Calculated properties

Within HSE06, a neutral Si-on-C antisite (Si$_{C}$) (site 1 of 4) in orthorhombic SnSi$_5$C$_6$ (space group Pmm2, orthorhombic) (48-atom cell) is found to have a theoretical maximum bandgap in the neighbourhood of the Fermi energy of 0.748 eV and a theoretical energy gap between occupied and unoccupied states of 0.748 eV.
A Sc-on-Ti substitution (Sc$_{Ti}$) in tetragonal ordered BaZr$_{0.5}$Ti$_{0.5}$O$_3$ (space group P4mm, tetragonal) (1 in 4) was studied in r2SCAN, where its theoretical maximum bandgap in the neighbourhood of the Fermi energy equals 2.999 eV and its theoretical energy gap between occupied and unoccupied states equals 0.000 eV. Experimentally, undoped BaZr0.5Ti0.5O3 (alloy, Pm-3m) has a band gap of 3.3 eV (diffuse reflectance).
A Te-on-As substitution (Te$_{As}$) in rhombohedral ordered Cs$_{1.5}$Li$_{1.5}$As (space group R$\bar{3}$m, rhombohedral) (1 in 8) was studied in HSE06, where its theoretical maximum bandgap in the neighbourhood of the Fermi energy equals 1.640 eV and its theoretical energy gap between occupied and unoccupied states equals 0.000 eV.
A Na-on-Ni substitution (Na$_{Ni}$) in O1-nickel(IV) oxide (1 in 9) was studied in HSEsol, where its theoretical maximum bandgap in the neighbourhood of the Fermi energy equals 0.679 eV, its theoretical energy gap between occupied and unoccupied states equals 0.679 eV, its total spin magnetic moment of the cell equals 3 μB and its largest local magnetic moment (spin contribution) equals 0.504 μB.
A neutral Cd-on-Hg antisite (Cd$_{Hg}$) in tetragonal ordered Cd$_{0.5}$Hg$_{0.5}$S (space group I$\bar{4}$2d, tetragonal) (32-atom cell) was studied in evGW0@PBEsol, where its theoretical maximum bandgap in the neighbourhood of the Fermi energy equals 0.678 eV and its theoretical energy gap between occupied and unoccupied states equals 0.678 eV.
A Hg-on-Tl substitution (Hg$_{Tl}$) (site 1 of 2) in monoclinic InTl$_2$RbBr$_4$ (space group P2/m, monoclinic) (1 in 8) was studied in WC (remark: doubtful: a missing or small moment may come from starting with too little spin, or none), where its theoretical maximum bandgap in the neighbourhood of the Fermi energy equals 1.281 eV and its theoretical energy gap between occupied and unoccupied states equals 0.000 eV.
Within HSE06, Li5AlS4 (space group P21/m) is found to have a theoretical maximum bandgap in the neighbourhood of the Fermi energy of 4.682 eV and a theoretical energy gap between occupied and unoccupied states of 4.682 eV.
Within r²SCAN+D3(BJ), a neutral vacant Al site (Va$_{Al}$) in monoclinic Al$_2$InSc$_3$N$_6$ (space group C2/m, monoclinic) (36-atom cell) is found to have a theoretical maximum bandgap in the neighbourhood of the Fermi energy of 2.054 eV and a theoretical energy gap between occupied and unoccupied states of 0.000 eV.
Within rMS-RPBEl, a neutral vacant F site (Va$_{F}$) (site 2 of 2) in triclinic PdO$_2$F$_2$ (space group P$\bar{1}$, triclinic) (30-atom cell) is found to have a theoretical maximum bandgap in the neighbourhood of the Fermi energy of 0.486 eV and a theoretical energy gap between occupied and unoccupied states of 0.486 eV.
A Mo-on-Al substitution (Mo$_{Al}$) (site 1 of 3) in orthorhombic aluminium tetraoxycarbide (space group Cmc2$_1$, orthorhombic) (1 in 24) was studied in HSE06, where its theoretical maximum bandgap in the neighbourhood of the Fermi energy equals 2.612 eV, its theoretical energy gap between occupied and unoccupied states equals 1.610 eV, its total spin magnetic moment of the cell equals 1 μB and its largest local magnetic moment (spin contribution) equals 0.520 μB.
Within HSE06, a La-on-Y substitution (La$_{Y}$) in B1 yttrium(III) nitride (1 in 27) is found to have a theoretical maximum bandgap in the neighbourhood of the Fermi energy of 1.078 eV and a theoretical energy gap between occupied and unoccupied states of 1.078 eV. When undoped YN (Fm-3m) is measured, the band gap is 1.5 eV.
A Br-on-Se substitution (Br$_{Se}$) (site 1 of 6) in monoclinic ordered Cd$_{0.5}$Zn$_{0.5}$Se$_{0.75}$Te$_{0.25}$ (space group Cm, monoclinic) (1 in 12) was studied in r2SCAN, where its theoretical maximum bandgap in the neighbourhood of the Fermi energy equals 1.051 eV and its theoretical energy gap between occupied and unoccupied states equals 0.000 eV.
Ta substituting for Zn in chalcopyrite ZnSnP2 (space group I-42d) (1 in 8) was studied in HISS, where its theoretical maximum bandgap in the neighbourhood of the Fermi energy equals 0.635 eV and its theoretical energy gap between occupied and unoccupied states equals 0.000 eV. Experiment gives undoped ZnSnP2 (chalcopyrite, I-42d) a band gap of 1.45 eV.
S substituting for Se in CaSeO4 (space group Cmce) (1 in 4) was studied in r2SCAN, where its theoretical maximum bandgap in the neighbourhood of the Fermi energy equals 4.548 eV and its theoretical energy gap between occupied and unoccupied states equals 4.548 eV.
Within HSE12, Cl substituting for O in K2RuO2F4 (space group C2/m) (1 in 8) is found to have a theoretical maximum bandgap in the neighbourhood of the Fermi energy of 3.250 eV, a theoretical energy gap between occupied and unoccupied states of 3.250 eV, a total spin magnetic moment of the cell of 3 μB and a largest local magnetic moment (spin contribution) of 1.907 μB.
HfPb5O8 (space group Cccm) (close pair) was studied in HSE06, where its theoretical maximum bandgap in the neighbourhood of the Fermi energy equals 2.553 eV, its theoretical energy gap between occupied and unoccupied states equals 2.553 eV and its E(pair) − E(isolated defects) equals -0.385 eV.
Within r²SCAN+D3(BJ), a neutral Au-on-As antisite (Au$_{As}$) in rhombohedral Au$_3$K$_3$As$_2$ (space group R$\bar{3}$m, rhombohedral) (32-atom cell) is found to have a theoretical maximum bandgap in the neighbourhood of the Fermi energy of 0.823 eV and a theoretical energy gap between occupied and unoccupied states of 0.823 eV.
monoclinic VAlSrO$_5$ (space group C2/c, monoclinic) was studied in HSE06, where its theoretical maximum bandgap in the neighbourhood of the Fermi energy equals 3.872 eV and its theoretical energy gap between occupied and unoccupied states equals 3.872 eV.
Within GFN1-xTB (tight binding), a Se-on-Si substitution (Se$_{Si}$) in wurtzite carborundum (1 in 18) (remark: doubtful) is found to have a theoretical maximum bandgap in the neighbourhood of the Fermi energy of 1.243 eV. When undoped SiC (2H, P63mc) is measured, the band gap is 3.33 eV (indirect).
orthorhombic strontium lutetium oxide (space group Cmcm, orthorhombic) was studied in r2SCAN, where its theoretical maximum bandgap in the neighbourhood of the Fermi energy equals 3.449 eV and its theoretical energy gap between occupied and unoccupied states equals 3.449 eV.
Within DSH+SOC, a neutral S-on-Se antisite (S$_{Se}$) (next to 3 Hf) in trigonal PtHfS$_2$Se$_2$ (space group P3m1, trigonal) (24-atom cell) is found to have a theoretical maximum bandgap in the neighbourhood of the Fermi energy of 0.938 eV and a theoretical energy gap between occupied and unoccupied states of 0.938 eV.
Within DD-RSH-CAM, a neutral vacant Zn site (Va$_{Zn}$) (site 1 of 2) in orthorhombic ordered Cd$_{0.25}$Zn$_{0.75}$Se (space group Pmm2, orthorhombic) (32-atom cell) (remark: doubtful: a hybrid seldom loses a moment, so this one has probably kept a false state from its start) is found to have a theoretical maximum bandgap in the neighbourhood of the Fermi energy of 2.166 eV, a theoretical energy gap between occupied and unoccupied states of 0.000 eV, a total spin magnetic moment of the cell of 0.000 μB and a largest local magnetic moment (spin contribution) of 0.000 μB. Experiment gives Cd0.25Zn0.75Se (alloy, F-43m) a band gap of 2.46 eV (film, 15 K, photoluminescence).
tetragonal Ga$_2$SiS (space group I$\bar{4}$2d, tetragonal) was studied in HSE06, where its theoretical maximum bandgap in the neighbourhood of the Fermi energy equals 2.083 eV and its theoretical energy gap between occupied and unoccupied states equals 2.083 eV.
orthorhombic ordered Ga$_{0.375}$Al$_{0.625}$As (space group Pmm2, orthorhombic) was studied in HSE06, where its theoretical maximum bandgap in the neighbourhood of the Fermi energy equals 2.037 eV and its theoretical energy gap between occupied and unoccupied states equals 2.037 eV.